DFT results

MACE-MPA-0 (machine-learned potential) run on Mg₃Sr (#225) finished: volume = 28.2 Å³/atom
LAK run on TaAl₂ (#63) finished: volume = 16.5 Å³/atom
PBEsol run on SiS₂ (silicon disulfide) (#58) finished: volume = 16.6 Å³/atom [experiment: SiS2 (I-42d): volume 21.34 Å³/atom (diffraction)]
PBEsol run on HfNiSi₄ (#166) finished: volume = 15.2 Å³/atom
PBEsol+D3(BJ) run on AlN (aluminum nitride) (#136), -1.5% uniaxial strain along [110] finished: volume = 10.7 Å³/atom [experiment: unstrained AlN (P63mc): volume 10.43 Å³/atom (diffraction)]
r2SCAN+rVV10 run on 1T-hafnium disulfide, -0.75% biaxial strain in the (0001) plane finished: volume = 22.0 Å³/atom
PET-MAD-S 1.6 (machine-learned potential) run on ZrOTe (P4/nmm) finished: volume = 20.5 Å³/atom
GFN1-xTB (tight binding) run on α-Ti (P63/mmc), +0.5% biaxial strain in the (10-10) plane finished: volume = 18.4 Å³/atom [experiment: unstrained Ti (P63/mmc): volume 17.66 Å³/atom (diffraction)]
vdW-DF-cx run on Ca₄ZnO₅ (#79) finished: volume = 13.0 Å³/atom
r2SCAN run on ordered SrPtSi₂.₅Ge₀.₅ (#38) finished: volume = 18.9 Å³/atom
r2SCAN run on ordered BeSn₀.₅Ge₀.₅As₂ (#82), -1% biaxial strain in the (001) plane finished: volume = 20.7 Å³/atom
vdW-DF2 run on CdGeBr₄ (#12) finished: volume = 32.6 Å³/atom